beta-Co₂As₂O₇ (C2/m), at 15 GPa by vdW-DF2 (remark: doubtful: the cell isn't fully relaxed) → maximum spin magnetic moment on a single atom 2.596 μB
Ba₂VO₄ (I4/mmm), +1% biaxial strain in the (100) plane by HSE06 hybrid DFT → maximum spin magnetic moment on a single atom 0.845 μB, strain energy 1.733 meV atom⁻¹, average in-plane stress (σxx + σyy)/2 (tensile > 0) 1.807 GPa
Sr2RuAlO6 (Fm-3m), +1% biaxial strain in the (001) plane by MS1 (remark: not the ground state) → maximum spin magnetic moment on a single atom 1.942 μB, strain energy 2.005 meV atom⁻¹, average in-plane stress (σxx + σyy)/2 (tensile > 0) 3.039 GPa
Fe₃Cd (Cmmm) by r2SCAN meta-GGA (remark: doubtful: a reported test of magnetic order or of stability may not show what is said of it) → maximum spin magnetic moment on a single atom 2.874 μB
SrVF₆ (R-3m) by HSE06 hybrid DFT → maximum spin magnetic moment on a single atom 0.836 μB
ilmenite-type MnGeO₃ by vdW-DF2 → maximum spin magnetic moment on a single atom 4.392 μB; vs experiment: ordered moment 4.6 μB (for Mn, 4.2 K, time-of-flight neutron powder diffraction)
AgCr2BiF8 (I422) by HSE06 hybrid DFT → maximum spin magnetic moment on a single atom 3.301 μB
HoCo₃B₂ (P6/mmm), +3% uniaxial strain along [11-20], other dimensions held by DFT (PBEsol) → maximum spin magnetic moment on a single atom 3.756 μB, stress along the uniaxial loading direction (positive for tension) 10.62 GPa; vs experiment: unstrained HoCo3B2 (phase not stated): ordered moment 5.08 μB (for Ho, 4.5 K, neutron diffraction)
rhombohedral La₂MnNiO₆ (R-3) by DFT (PBEsol) → maximum spin magnetic moment on a single atom 2.646 μB; vs experiment: La2MnNiO6 (double perovskite): ordered moment 3 μB (ceramic, for Mn, neutron diffraction)
CaCoOS (Cmc2₁), +3% shear strain between [010] and [100] by HISS → maximum spin magnetic moment on a single atom 2.488 μB, strain energy 1.936 meV atom⁻¹, shear stress component 1.204 GPa; vs experiment: unstrained CaCoOS (P63mc): ordered moment 2.72 μB (for Co, 8 K, neutron powder diffraction)
NaLaVO₄ (P4/nmm), -2.25% uniaxial strain along [001], other dimensions held by DFT (PBEsol) (remark: not the ground state) → maximum spin magnetic moment on a single atom 0.364 μB
MnZn₃Te₄ (P-42m) by HSE06 hybrid DFT → maximum spin magnetic moment on a single atom 4.603 μB
M'-GdTaO₄, +2% biaxial strain in the (001) plane by TASK → maximum spin magnetic moment on a single atom 6.751 μB
NiWF₆ (R-3) by DFT (PBEsol) → maximum spin magnetic moment on a single atom 1.365 μB
Ba₂LaRuO₆ (R-3) by optB88-vdW (remark: not the ground state) → maximum spin magnetic moment on a single atom 1.960 μB; vs experiment: Ba2LaRuO6 (P-1): ordered moment 1.96 μB (powder, for Ru, neutron diffraction)
Ba₂SnMnO₆ (Fm-3m) by HISS (remark: not the ground state) → maximum spin magnetic moment on a single atom 2.792 μB
CaCo₂O₆ (P-31m), +2.25% uniaxial strain along [11-20] by HSE06 hybrid DFT (remark: doubtful: the cells may be in different spin or electronic states, so their differences needn't come from the stated change) → maximum spin magnetic moment on a single atom 0.985 μB, strain energy -25.65 meV atom⁻¹, stress along the uniaxial loading direction (positive for tension) 0.057 GPa
VWSe2Te2 (P-6m2) by HSE06 hybrid DFT → maximum spin magnetic moment on a single atom 1.350 μB
MnTiF6 (Fm-3m), +2% uniaxial strain along [111], other dimensions held by r2SCAN meta-GGA → maximum spin magnetic moment on a single atom 4.428 μB, strain energy 1.932 meV atom⁻¹, stress along the uniaxial loading direction (positive for tension) 1.973 GPa
MnPdO₄ (P-1) by r2SCAN+rVV10 → maximum spin magnetic moment on a single atom 2.662 μB
CaMn₃O₆ (R3) by rMGGAC → maximum spin magnetic moment on a single atom 4.441 μB
Cu₃AlNi₂O₆ (C2/m) by HSE03 → maximum spin magnetic moment on a single atom 0.945 μB, mixing energy relative to CuNiO₂ and CuAlO₂ in the R-3m structure 0.205 meV atom⁻¹
La₂MnO₄ (I4/mmm) by HSE12 (remark: doubtful: the run may have ended in a false, metastable or unconverged electronic or spin state) → maximum spin magnetic moment on a single atom 2.740 μB
MnFe₂Al₃ (P4/mmm), at 4 GPa by HSE06 hybrid DFT (remark: doubtful: the run may have ended in a false, metastable or unconverged electronic or spin state) → maximum spin magnetic moment on a single atom 3.779 μB
SnVGe₂ (Pmc2₁), on the lattice of SnSiGe2 by PBEsol+SOC → maximum spin magnetic moment on a single atom 0.938 μB, highest atom-resolved orbital moment mL in absolute value 0.033 μB
Ge₂NiCl₆ (P-3) by HSE06 hybrid DFT → maximum spin magnetic moment on a single atom 1.675 μB
VInAsF₆ (P3) by optB88-vdW+U → maximum spin magnetic moment on a single atom 2.757 μB
AgCuF₆ (P312), +1.2% shear strain between [11-20] and [1-100] by r2SCAN+D4 → maximum spin magnetic moment on a single atom 1.060 μB, strain energy 0.158 meV atom⁻¹, shear stress component 0.368 GPa
Ba3CaFe2O9 (P-3m1) by rMS-RPBEl → maximum spin magnetic moment on a single atom 2.291 μB
TiMnRhSn (F-43m), on the lattice of TiMnCoSn by mBEEF → maximum spin magnetic moment on a single atom 0.001 μB
NaAlVO₄ (I-4) by HSE06 hybrid DFT → maximum spin magnetic moment on a single atom 0.925 μB
CuSO₄ (I-4) by vdW-DF-cx+U → maximum spin magnetic moment on a single atom 0.697 μB; vs experiment: CuSO4 (Pnma): ordered moment 1 μB (powder, for Cu, neutron diffraction)